DFT results

crystal  symmetry  system  lab value  theory  remark  result
Li3Ag3PAs  P3m1  at 10 GPa  -  RPBE  -  DOS within ~0.2 eV of E_F 0.049 states/eV per atom
ordered Sn0.125Si0.875  Amm2, No. 38  biaxially strained by +2% in the (001) plane, cell otherwise fixed  -  CHGNet 0.3.0 (machine-learned potential)  -  lowest q = 0 optical phonon frequency ν_opt (minus sign if imaginary) 58.97 1/cm
Fe3GaC  Pm-3m  -  -  GGA-PBE  -  DOS within ~0.2 eV of E_F 0.821 states/eV per atom; spin polarisation near the Fermi level -57.02 %; largest on-site spin moment 1.113 μB
TaWCrN3  P3m1, No. 156  -  -  GGA-PBEsol  -  DOS within ~0.2 eV of E_F 0.591 states/eV per atom; spin polarisation near the Fermi level 3.61 %; largest on-site spin moment 0.112 μB
rhombohedral Sb  R-3m, No. 166  at 3 GPa  -  GGA-PBEsol  doubtful: the k-mesh, or the interpolation on it, may be too coarse  DOS within ~0.2 eV of E_F 0.113 states/eV per atom
Ga2AlPAs2  P3m1  -  -  WC  -  m_e* 0.06 m₀
Ba3ZrPb2O9  P4/mmm, No. 123  -  -  r²SCAN  -  volume per atom 15.4 A^3/atom
ordered AlP0.75As0.25  Pm, No. 6  -  -  GGA-PBEsol  -  E_form -0.53 eV per atom
TaWO4  P-6m2, No. 187  +1.5% isotropic strain within the (0001) plane  -  rVV10  doubtful  energy difference ΔE with respect to the unstrained lattice 9.725 meV/atom
KScCo2O6  P4/mmm, No. 123  -  -  GGA-PBEsol  -  volume per atom 10.1 A^3/atom
Li2SnMoO6  R-3  -  -  SevenNet-0 (machine-learned potential)  -  incompressibility 121 GPa
HgZnSe2  R3m  -  -  PBEsol0  -  calculated electronic band gap 1.41 eV
Sr2TeSeO6  Pm, No. 6  -  -  SevenNet-l3i5 (machine-learned potential)  -  E_form -1.92 eV per atom
ordered Ge0.75Si0.25  P3m1, No. 156  -0.75% isotropic strain within the (0001) plane  -  GFN1-xTB (tight binding)  without LO-TO splitting  highest optical phonon frequency at Γ 333 1/cm
zinc-blende GaSb  F-43m  -  band gap = 0.7 eV (ZnS type, 298 K)  HSE06  -  calculated lowest direct bandgap 0.262 eV
YTiAl2O6  I-42m, No. 121  in the unit cell of YLuAl2O6  -  GGA-PBE  -  mean nearest-neighbour (NN) spacing 1.974 Å; average of the 4 shortest interatomic distances from the Ti site 2.154 Å
ordered Sn0.5Ge0.5Bi2Se4  -  two-dimensional crystal, +1.2% in-plane biaxial strain  -  r²SCAN  -  calculated electronic band gap 0.00 eV
fluorite-type MgF2  Fm-3m  -  MgF2 (P42/mnm): volume = 10.88 Å³/atom (diffraction)  r²SCAN  -  volume per atom 9.9 A^3/atom
WVS4  P-6m2, No. 187  in the unit cell of WMoS4  -  PBE+D3(BJ)  -  mean nearest-neighbour (NN) spacing 2.377 Å; average of the 6 shortest interatomic distances from the V site 2.347 Å
Si6CGe5  P3m1, No. 156  -1.5% isotropic strain within the (0001) plane  -  GFN1-xTB (tight binding)  -  DOS within ~0.4 eV of E_F 0.102 states/eV per atom; energy difference ΔE with respect to the unstrained lattice 5.865 meV/atom; average in-plane stress (σ_xx + σ_yy)/2 (tensile > 0) -2.950 GPa
Ca3FeN3  P6_3/m, No. 176  -  -  AM05  -  magnetic moment 0.00 μB per atom
WAu  Pm-3m  -  -  LAK  -  volume per atom 17.0 A^3/atom
ScVBr6  P-31m, No. 162  -1% uniaxial strain parallel to [1-100]  -  optB88-vdW  -  magnetic moment 0.25 μB per atom
LiMnO2  P2/c  +1.5% shear strain between [001] and [010]  -  GGA-PBE  -  mean nearest-neighbour (NN) spacing 1.950 Å; shortest Mn–X distance (X in the first shell) 1.903 Å; longest Mn–X distance (X = first-shell neighbor) 1.946 Å
rock-salt LaAs  -  -  -  GGA-PBE  doubtful  DOS within ~0.2 eV of E_F 0.089 states/eV per atom
PtSSe  -  sheet  -  GGA-PBE  doubtful  CBM depth below vacuum 4.82 eV
NiCu2  I4/mmm, No. 139  +1.6% isotropic strain within the (001) plane  -  rev-vdW-DF2  -  Fermi-surface average of v_F 4.513 10⁵ m/s; energy difference ΔE with respect to the unstrained lattice 2.874 meV/atom; average in-plane stress (σ_xx + σ_yy)/2 (tensile > 0) 1.871 GPa
PdNiGe2  P2_1/m, No. 11  -  -  PET-OMat-S (machine-learned potential)  without LO-TO splitting  highest optical phonon frequency at Γ 246 1/cm
WTiCGe  R3m, No. 160  -  -  PET-MAD-S 1.6 (machine-learned potential)  -  polycrystalline shear modulus in the Voigt-Reuss-Hill approximation 78.41 GPa; Young's modulus (Voigt–Reuss–Hill average) 199.5 GPa; second-order elastic constant C11 271.7 GPa; second-order elastic constant C12 111.6 GPa; second-order elastic constant C13 89.52 GPa; second-order elastic constant C33 207.1 GPa
NbCrN2  P4/mmm, No. 123  +3% uniaxial strain parallel to [100]  -  GGA-PBEsol  -  c lattice constant 4.212 Å; density ρ 7.326 g/cm³; mean nearest-neighbour (NN) spacing 2.106 Å; shortest Nb–X distance (X in the first shell) 2.106 Å; longest Nb–X distance (X = first-shell neighbor) 2.158 Å; average transverse strain -0.757 %
CsNbWO6  Imma  +1.5% biaxial strain in the (100) plane  -  r²SCANh  -  calculated lowest direct bandgap 4.042 eV
ordered InP0.5As0.5  P-4m2, No. 115  -  -  PBE+D3  -  E_form -0.23 eV per atom